First-principles data

When YCu2Sn2 (space group P4/nmm) (+1% biaxial strain in the (001) plane) is calculated with DFT-r2SCAN, the volume is 20.4 Å³/atom.
When MoTiTa2Si4 (space group Pmm2, #25) (ε_[010] = +1%, uniaxial) is calculated with DFT-HSE06, the volume is 15.2 Å³/atom.
We ran DFT (LDA) on InCaBr6 (space group Fm-3m, #225) and found that its volume is 39.3 Å³/atom.
When L12 Rh3V (-1.6% isotropic strain within the (001) plane) is calculated with MS-PBEl, the volume is 13.2 Å³/atom. When unstrained Rh3V (Pm-3m) is measured, the volume is 13.55 Å³/atom (diffraction).
When CoNiCu6 (space group P4/mmm) is calculated with DFT-PBEsol, the volume is 11.1 Å³/atom.
We ran DFT-HSE06 on gamma-Ta2Ba4O9 (space group P6_3/m, #176) (ε_[1-100] = -1.2%, uniaxial) and found that its volume is 17.6 Å³/atom. When unstrained Ta2Ba4O9 (P63/m) is measured, the volume is 17.83 Å³/atom (diffraction).
We ran DFT-PBEsol on CdAu2GeS4 (space group I-42m, #121) and found that its volume is 22.3 Å³/atom.
We ran DFT-PBEsol on Mg2Sn2P3Sb (space group C2) and found that its volume is 26.9 Å³/atom.
When Hg4CdSeTe4 (space group Imm2, #44) (-3% isotropic strain within the (001) plane) is calculated with Stillinger-Weber (force field), the volume is 31.7 Å³/atom.
We ran PET-OMat-S (machine-learned potential) on Zr2TiCo3Cu6 (space group Fmmm) (-1.6% biaxial strain in the (001) plane) and found that its volume is 13.1 Å³/atom.
When ordered Hf0.5Ti0.5Au (space group C2/m, #12) is calculated with DFT-PBEsol (remark: doubtful: it relaxed to a cell whose proportions differ from the given one's by over 8%), the volume is 17.7 Å³/atom.
We ran MACE-MPA-0 (machine-learned potential) on Ba2YZrO6 (space group C2/m) (at 15 GPa) and found that its volume is 14.7 Å³/atom.
We ran PET-OMat-S (machine-learned potential) on ScY5Sb6 (space group C2/m, #12) (-0.75% isotropic strain within the (001) plane) and found that its volume is 29.0 Å³/atom.
When Pd2Ba3P4 (space group C2/m, #12) is calculated with DFT-HSE06, the volume is 23.8 Å³/atom.
We ran DFT-PBEsol on CuSi (space group F-43m, #216) and found that its volume is 18.1 Å³/atom.
When Mg3PN3 (space group P6_3/mmc, #194) is calculated with SCAN, the volume is 12.9 Å³/atom.
When Co6USc3Ge2 (space group P3m1, #156) (+3% isotropic strain within the (0001) plane) is calculated with DFT-HSE06, the volume is 14.4 Å³/atom.
We ran DFT-r2SCAN on CuPAsN (space group I212121) and found that its volume is 14.6 Å³/atom.
When Al4Co2Sc3 (space group P-6, #174) (NM calculation) is calculated with r²SCAN-L, the volume is 16.3 Å³/atom.
We ran MACE-MPA-0 (machine-learned potential) on Pb6SnSSe6 (space group R3m) and found that its volume is 29.4 Å³/atom.
When Ni4Ru3Al (space group Pmmm) (-1.5% biaxial strain in the (001) plane) is calculated with DFT-PBEsol, the volume is 11.7 Å³/atom.
We ran DFT-r2SCAN on Hf2PdNi3Al2 (space group P3m1) (-0.5% uniaxial strain along [11-20]) and found that its volume is 14.8 Å³/atom.
When Sn4Zn2Ba3 (space group C2/m, #12) (+1% isotropic strain within the (001) plane) is calculated with DFT-HSE06, the volume is 33.5 Å³/atom.
When Ni2Ru4Ti2B (space group I4/mmm, #139) is calculated with DFT-HSE06, the volume is 12.4 Å³/atom.
When GaNiPdPt (space group Pmmm, #47) is calculated with OFR2, the volume is 13.4 Å³/atom.
We ran DFT-r2SCAN on wolframite nickel tungstate (under an applied pressure of 4 GPa) and found that its volume is 10.4 Å³/atom. Experimentally, NiWO4 (P2/c) at ambient pressure has a volume of 10.65 Å³/atom (diffraction).
We ran PET-OMat-S (machine-learned potential) on Ta2GaGe (space group P63/mmc) and found that its volume is 18.3 Å³/atom.
When TaPd2Cu (space group I4/mmm) is calculated with DFT-PBEsol, the volume is 14.3 Å³/atom.
When InB6As3Sb4 (space group R3m, #160) is calculated with DFT-r2SCAN, the volume is 18.5 Å³/atom.
We ran DFT-PBEsol on In3AgFe2 (space group P4/mmm, #123) and found that its volume is 16.7 Å³/atom.
We ran MACE-MPA-0 (machine-learned potential) on ordered K0.5Na2.5As (space group Immm, #71) and found that its volume is 31.5 Å³/atom.
We ran DFT-r2SCAN on Hf6C3N (space group C2) and found that its volume is 14.7 Å³/atom.